DFT results

SG4 run on Cd6S5Se (space group C222, #21) finished: V/N = 25 Å^3/atom
r2SCAN meta-GGA run on Co3Ir4Ru (space group P4/mmm, #123) finished: V/N = 13 Å^3/atom
PET-OMat-S (machine-learned potential) run on Fe4ZrSi2 (space group P4_2/mnm, #136) finished: V/N = 13 Å^3/atom
PET-OMat-S (machine-learned potential) run on RhPd2Pt6 (space group Immm) finished: V/N = 15 Å^3/atom
SevenNet-0 (machine-learned potential) run on GaAl2CuFe2 (space group I4/mmm, #139) finished: V/N = 12 Å^3/atom
DFT (PBEsol) run on vacancy-ordered double perovskite K2TiCl6 (space group Fm-3m) finished: V/N = 26 Å^3/atom; vs observed: volume 26.08 Å³/atom (diffraction)
r²SCAN+rVV10 run on NiV3 (space group Pm-3n, #223) finished: V/N = 12 Å^3/atom
DFT (PBEsol) run on TaTi (space group Cmmm, #65) finished: V/N = 17 Å^3/atom
MACE-MPA-0 (machine-learned potential) run on ZnMgGe4O10 (space group C2, #5) finished: V/N = 12 Å^3/atom
r2SCAN meta-GGA run on RuMgO4 (space group I4_1/a, #88) finished: V/N = 11 Å^3/atom
r2SCAN meta-GGA run on WMoC (space group Pca21) finished: V/N = 12 Å^3/atom
DFT (PBEsol) run on Bi3SbSeTe5 (space group Imm2, #44) finished: V/N = 31 Å^3/atom
PET-OMat-S (machine-learned potential) run on PbCa2Ba (space group Cmcm, #63) finished: V/N = 41 Å^3/atom
DFT (PBEsol) run on Ir3Se2Te4 (space group C2/m, #12) finished: V/N = 22 Å^3/atom
r2SCAN meta-GGA run on Sn3Cr2Si (space group C2, #5) (remark: not the ground state; doubtful: it relaxed to a cell whose proportions differ from the given one's by over 8%) finished: V/N = 21 Å^3/atom
r2SCAN meta-GGA run on WMo2Si6 (space group Fmmm) finished: V/N = 13 Å^3/atom
SevenNet-0 (machine-learned potential) run on Ru3Sc3BP2 (space group P-62m, #189) finished: V/N = 14 Å^3/atom
DFT (PBEsol) run on ZrNb8 (space group C2/m, #12) finished: V/N = 18 Å^3/atom
HSE06 hybrid DFT run on RhIrMn3Se8 (space group Cm, #8) (remark: not the ground state) finished: V/N = 22 Å^3/atom
MACE-MPA-0 (machine-learned potential) run on Sr3GeO (space group Imma, #74) finished: V/N = 26 Å^3/atom; vs observed: Sr3GeO (Pnma): volume 25.73 Å³/atom (diffraction)
HSE06 hybrid DFT run on MgSn2O3 (space group Pmn2_1, #31) finished: V/N = 19 Å^3/atom
rigid-ion Morse (force field) run on CaSrBa4O6 (space group C2/m, #12) finished: V/N = 19 Å^3/atom
DFT (PBEsol) run on GaBAl6N4As4 (space group P1, #1) finished: V/N = 15 Å^3/atom
PET-OMAD-S (machine-learned potential) run on Sc2Sb2SeS (space group P4mm, #99) finished: V/N = 22 Å^3/atom
DFT (PBEsol) run on Ga2Fe3Nb (space group P-3m1, #164) finished: V/N = 12 Å^3/atom
r2SCAN meta-GGA run on CdZn2S2Se (space group R3m) finished: V/N = 22 Å^3/atom
PET-OMat-S (machine-learned potential) run on La6PSb5 (space group C2/m, #12) finished: V/N = 34 Å^3/atom
r2SCAN meta-GGA run on Pt2Mo (space group C2/m, #12) finished: V/N = 15 Å^3/atom; vs observed: Pt2Mo (Immm): volume 15.06 Å³/atom (diffraction)
SCAN+rVV10 run on Ba2SrO3 (space group Immm) finished: V/N = 20 Å^3/atom
r2SCAN meta-GGA run on AgZn7Pt (space group Fmm2, #42) finished: V/N = 14 Å^3/atom
OFR2 run on PdAg (space group P-6m2) finished: V/N = 16 Å^3/atom
DFT (PBEsol) run on AgCuZn2 (space group Imma, #74) finished: V/N = 14 Å^3/atom